{"compound": "TiS₂", "space_group": "P3̄m1", "system": "+1% biaxial strain in the (0001) plane", "method": "PBE", "avg. Fermi velocity v_F [10⁵ m/s]": 3.120}
{"compound": "CoIrGeSi", "space_group": "P2₁", "system": "-2% uniaxial strain along [001]", "method": "PBEsol", "V/N [A^3/atom]": 12.7}
{"compound": "SnZn₂SiO₆", "space_group": "R3", "system": "+2.4% biaxial strain in the (0001) plane", "method": "PET-MAD-S 1.6 (machine-learned potential)", "strain energy E_s [meV/atom]": 16.21, "direction-averaged in-plane stress σ_ip (positive for tension) [GPa]": 10.39}
{"compound": "Ga₂Pd₂Ce", "space_group": "P4/nmm", "system": "+1.5% biaxial strain in the (110) plane, other dimensions held", "method": "PBEsol", "nearest-neighbor distance averaged over all atoms [Å]": 2.648, "distance from palladium to the closest atom in its first coordination shell [Å]": 2.490, "d_max from Pd to its first coordination shell [Å]": 2.555}
{"compound": "PbSiCSn", "space_group": "Pmm2", "method": "LDA", "remark": "doubtful: it includes the strain energy of another functional's geometry", "E_form [eV per atom]": 0.43}
{"compound": "SnGe₅Se₂Te₄", "space_group": "Cm", "method": "PBE", "lattice parameter a [Å]": 14.08, "b-axis length [Å]": 4.183, "c [Å]": 12.09, "mass per unit volume [g/cm3]": 5.814, "nearest-neighbor distance averaged over all atoms [Å]": 2.767, "lattice angle β of the conventional cell [°]": 112.6}
{"compound": "Al₃Ga₂YN₆", "space_group": "P3m1", "system": "+3% biaxial strain in the (11-20) plane, other dimensions held", "method": "GLLB-SC", "harmonic average of the effective mass of holes over crystal directions [m₀]": 0.631}
{"compound": "SnNiCoSi", "space_group": "P4mm", "method": "LDA", "lowest optical phonon frequency at Γ (imaginary shown as negative) [1/cm]": 124.6}
{"compound": "Nb₂LiAgO₆", "space_group": "R3", "method": "LDA", "V/N [A^3/atom]": 11.3}
{"compound": "InBi₃S₃Se₃", "space_group": "R3m", "system": "-1% biaxial strain in the (001) plane", "method": "PBE0", "theoretical minimum direct energy gap [eV]": 1.650}
{"compound": "ZrHfSe₄", "system": "sheet", "method": "PBE", "harmonic average of the effective mass of holes over crystal directions [m₀]": 0.178}
{"compound": "Ga₄InAs₅", "space_group": "I4̄", "method": "PBEsol", "V/N [A^3/atom]": 23.7}
{"compound": "ScGe₂SbTe₅", "space_group": "P3m1", "method": "LDA", "theoretical minimum direct energy gap [eV]": 0.447}
{"compound": "MoHfN₂", "space_group": "P4/mmm", "method": "PET-OMat-S (machine-learned potential)", "E_form [eV per atom]": -0.98}
{"compound": "CsCl-type RbI", "space_group": "Pm3̄m", "method": "RPBE", "remark": "without LO-TO splitting", "highest phonon wavenumber at q = 0 (without LO–TO splitting) [1/cm]": 37, "expt.": "RbI (Fm-3m): highest zone-centre phonon 76 cm⁻¹ (film, far-infrared transmission)"}
{"compound": "TiZrCaSrO₆", "space_group": "P4̄2c", "method": "r2SCANh", "theoretical bandgap [eV]": 4.17}
{"compound": "1T-HfS2", "space_group": "P-3m1", "system": "+0.5% biaxial strain in the (0001) plane", "method": "HSE06", "theoretical minimum direct energy gap [eV]": 2.700}
{"compound": "NbRuBa₂O₆", "space_group": "P4/mmm", "system": "at 7.5 GPa", "method": "PBEsol", "V/N [A^3/atom]": 12.6}
{"compound": "Ga₃InTe₄", "space_group": "P3m1", "method": "PBE+D3(BJ)", "elastic stiffness constant C44 [GPa]": 10.35, "Poisson's ratio from the Hill-averaged bulk and shear moduli": 0.242}
{"compound": "W₃Mo₂", "space_group": "C2/m", "method": "PBEsol", "density of states N(E) averaged over approximately E_F ± 0.2 eV [states/eV per atom]": 0.496}
{"compound": "AlIn₄P₂Sb₃", "space_group": "Imm2", "method": "PBEsol", "V/N [A^3/atom]": 29.5}
{"compound": "RuCo2NiSi8", "space_group": "C2/m", "system": "at 3 GPa", "method": "PBE", "V/N [A^3/atom]": 13.3}
{"compound": "GeSn₅N₈", "space_group": "F4̄3m", "system": "-1.5% uniaxial strain along [001]", "method": "r2SCAN", "remark": "doubtful", "harmonic average of the effective mass of holes over crystal directions [m₀]": 0.772}
{"compound": "Ga₃PdEu", "space_group": "Cmcm", "method": "PBE+U", "theoretical gap between occupied and unoccupied bands at the sampled k-points (may overestimate the band gap, reported as 0 below 0.1 eV) [eV]": 0.00}